{"compound": "intermetallic SrMg2Pt", "space_group": "Cmcm, no. 63", "method": "BEEF-vdW", "volume [Å³ per atom]": 25.4}
{"compound": "potassium magnesium bismuth iodide KMgBiI6", "space_group": "P312, no. 149", "method": "HSE06", "volume [Å³ per atom]": 45.3}
{"compound": "Se3Sn5Te2", "space_group": "C2/m, no. 12", "system": "under an applied pressure of 1.5 GPa", "method": "PBEsol", "volume [Å³ per atom]": 27.4}
{"compound": "Ruddlesden-Popper strontium orthostannate", "space_group": "I4/mmm, no. 139", "system": "under an applied pressure of 3 GPa", "method": "r²SCAN", "hole mass (harmonic mean over directions) [m_e]": 1.366}
{"compound": "AgGaMg2SeTe3", "space_group": "Cm, no. 8", "method": "r²SCAN", "mean distance from the Te site to its 4 nearest neighbours [Å]": 2.751}
{"compound": "Si2BGe", "space_group": "C2/m", "method": "r²SCAN", "remark": "doubtful: a label or description may not fit the structure that was computed", "volume [Å³ per atom]": 17.7}
{"compound": "titanium cobalt phosphide TiCo2P2", "space_group": "I4/mmm, no. 139", "system": "in the unit cell of ZrCo2P2", "method": "HSE06", "calculated band gap [eV]": 0.00}
{"compound": "Au5BiS4", "space_group": "P-1", "method": "PBEsol", "lattice constant a [Å]": 4.100, "lattice constant b [Å]": 7.632, "lattice constant c [Å]": 7.702, "density [g/cm³]": 9.877, "mean distance to the nearest neighbour [Å]": 2.363}
{"compound": "intermetallic Co2Ni3Pt5Cu6", "space_group": "P1, no. 1", "system": "P1 ordered phase, 62% dissimilar pairs", "method": "HSE06", "calculated band gap [eV]": 0.00}
{"compound": "intermetallic Ag3Al5", "space_group": "Cm, no. 8", "system": "(001)-plane biaxial strain: -2%", "method": "HSE06", "volume [Å³ per atom]": 16.4}
{"compound": "AlSnTe3", "space_group": "P-31m", "system": "on the lattice of AlGeTe3", "method": "rev-vdW-DF2", "remark": "doubtful: the gap is so narrow that the bands may be inverted", "mean electron mass [electron masses]": 0.36}
{"compound": "CGd2N2O2", "space_group": "P-3m1, no. 164", "observed": "a = 3.781 Å (powder X-ray diffraction)", "method": "PBEsol", "density [g/cm³]": 6.436, "mean distance to the nearest neighbour [Å]": 1.818, "lattice constant a [Å]": 3.755, "lattice constant c [Å]": 8.168, "mean distance from the Gd site to its 7 nearest neighbours [Å]": 2.398}